Simulation summary

| formula | space group | method | result | experiment |
|---|---|---|---|---|
| ScCl | R-3m | r2SCAN+rVV10 | formation energy -1.74 eV per atom | - |
| hexagonal BaIn₂Sb₂ | P6₃/mmc, hexagonal | r2SCAN+rVV10 | formation energy -0.66 eV per atom | - |
| orthorhombic NbFeP | Pnma, orthorhombic | DFT (r2SCAN) | computed VBM–CBM gap 0.00 eV | - |
| orthorhombic CrSbO₄ | Cmmm, orthorhombic | r2SCAN+U | atomic volume 10.8 Å^3/atom | - |
| alpha-CdSO₄ | - | hybrid DFT (HSE06) | computed VBM–CBM gap 5.26 eV | - |
| cubic Li₃Sn | Fm3̄m, cubic | r2SCAN with the coupling to phonons | r2SCAN Sommerfeld coefficient 4.33 mJ/(mol K²) | - |
| tetragonal Rh₂Pd₂Be₃Al | P4/mmm, tetragonal | anisotropic Eliashberg theory in PBEsol | anisotropic Eliashberg T_c 0.0 K | - |
| orthorhombic CsInF₄ | Amm2, orthorhombic | DFT (PBEsol) | atomic volume 20.4 Å^3/atom | - |
| zircon-type BiVO₄ | - | the study of doping limits (r2SCAN, against HSE06's band edges) | p-type pinning level E_pin − E_VBM 0.98 eV; n-type pinning energy below the CBM 0.57 eV | - |
| orthorhombic K₂Bi₂Ta₂WO₁₂ | Aea2, orthorhombic | DFT (r2SCAN) | magnetic moment per atom 0.00 μB/atom | - |
| Ag3TeI | Pc | r2SCAN+rVV10 | density 7.36 g/cm3; decomposition energy ΔE_d (compound minus competing phases) 43 meV atom⁻¹; cohesive energy per atom 2.81 eV per atom | - |
| monoclinic Li₁₂(PO₂S₂)(PO₄)₃ | Cm, monoclinic | r2SCAN+rVV10 | atomic volume 10.6 Å^3/atom | - |
| monoclinic Li₁₀Ni₂Mn₃O₁₅ | C2/m, monoclinic | harmonic phonons (r2SCAN+U, with PBEsol+U's Born charges) | lowest optical phonon frequency at Γ from r2SCAN+U (negative if imaginary) 64 cm-1; max. phonon frequency at q = 0 (r2SCAN+U, without NAC) 722 cm-1; minimum phonon frequency over cell-doubling q-points calculated with r2SCAN+U (negative values indicate imaginary modes) 31 cm-1; largest imaginary phonon frequency (r2SCAN+U, reported as negative, 0 if none) 0 cm-1; maximum phonon frequency ω_max calculated with r²SCAN+U 730 cm-1; r²SCAN+U mean phonon frequency ⟨ω⟩ 422 cm-1 | - |
| PdBeAs | F-43m | DFT (PBEsol) | electron-phonon-coupling-weighted log-average phonon energy 10.8 meV; clean-limit London penetration depth 37 nm; intrinsic coherence length ξ_0 85 nm; relative spread of the superconducting gap Δ_k across the Fermi surface 31 %; λ⟨ω²⟩ 317 meV² | - |
| hexagonal SrAgP | P6₃/mmc, hexagonal | r2SCAN+rVV10 | magnetic moment per atom 0.00 μB/atom | - |
| K3Nb2Cl15 | C2 | r2SCAN+rVV10 | magnetic moment per atom 0.00 μB/atom | - |
| orthorhombic LiCuZrS₃ | Cmcm, orthorhombic | hybrid DFT (HSE06) | computed min. direct gap 1.35 eV | - |
| monoclinic CuMg₂I₅ | P2₁/m, monoclinic | r2SCAN+rVV10 | density 4.73 g/cm3; cohesive energy per atom 2.83 eV per atom | - |
| tetragonal Mo₂AlSi₃ | P4mm, tetragonal | DFT (r2SCAN) | r2SCAN resistivity of a square wire of width 8 nm at room temperature 45.2 micro-ohm cm | - |
| orthorhombic Li₂MnBr₄ | Cmmm, orthorhombic | r2SCAN+U+rVV10 | formation energy -1.53 eV per atom | - |
| Al4SiC4 | P63mc | DFT (r2SCAN) | K_0 180 GPa | bulk modulus = 182 GPa (powder, 295 K, energy-dispersive synchrotron X-ray diffraction to 6 GPa) |
| orthorhombic Na₂ReP₂ | Ibam, orthorhombic | r2SCAN+rVV10 | density 4.51 g/cm3; decomposition energy ΔE_d (compound minus competing phases) 25 meV atom⁻¹; cohesive energy per atom 3.90 eV per atom; DOS at E_F 0.57 per eV per atom | - |
| orthorhombic K₄WGeP₄ | I222, orthorhombic | r2SCAN+rVV10 | density 3.06 g/cm3; cohesive energy per atom 3.49 eV per atom | - |
| monoclinic HgTaO₃ | C2/m, monoclinic | DFT (r2SCAN) | CBM effective mass 0.59 m_0 | - |